DFT results

According to PBEsol, Ba2Ga4Se7Te in Pm, #6 has a volume of 28.8 Å³/atom. At the SG4 level, HfMoN in P4/nmm shows a lowest zone-center optical phonon frequency (negative if imaginary) of 124.8 cm^-1. According to PBEsol, LaIrAs in I41md (-2% biaxial strain in the (100) plane) has a lowest zone-center optical phonon frequency (negative if imaginary) of 52.45 cm^-1. According to PBEsol, LaPd2Sb2Sr in P-3m1, #164 has a density of states within about 0.2 eV of the Fermi energy of 0.402 states/eV per atom. At the r²SCAN level, AgCuFrPo2 in I-4m2, #119 shows a density ρ of 7.961 g/cm3, a nearest-neighbor distance averaged over all atoms of 3.069 Å, a unit-cell edge length a of 4.454 Å, a c-axis lattice parameter of 17.08 Å and a mean Ag-site bond distance (CN = 8) of 2.988 Å. According to PET-MAD-S 1.6 (machine-learned potential), YGe2TaO8 in I-4 has an isotropic shear modulus μ (Hill approximation) of 90.19 GPa, a Hill Young's modulus EH of 237.1 GPa, a C11 of 394.8 GPa, a C12 of 169.7 GPa, a C13 of 132.0 GPa and a C33 of 289.8 GPa. According to PET-OMAD-S (machine-learned potential), hexagonal lanthanum oxide (+3% uniaxial strain along [11-20]) (remark: doubtful: it relaxed to a cell whose proportions differ from the given one's by over 8%) has a volume of 16.0 Å³/atom. Experimentally, unstrained La2O3 (Ia-3) has a volume of 18.62 Å³/atom (diffraction). According to r2SCAN+rVV10, AuPtSr4 in P4/mmm, #123 has a volume of 34.3 Å³/atom.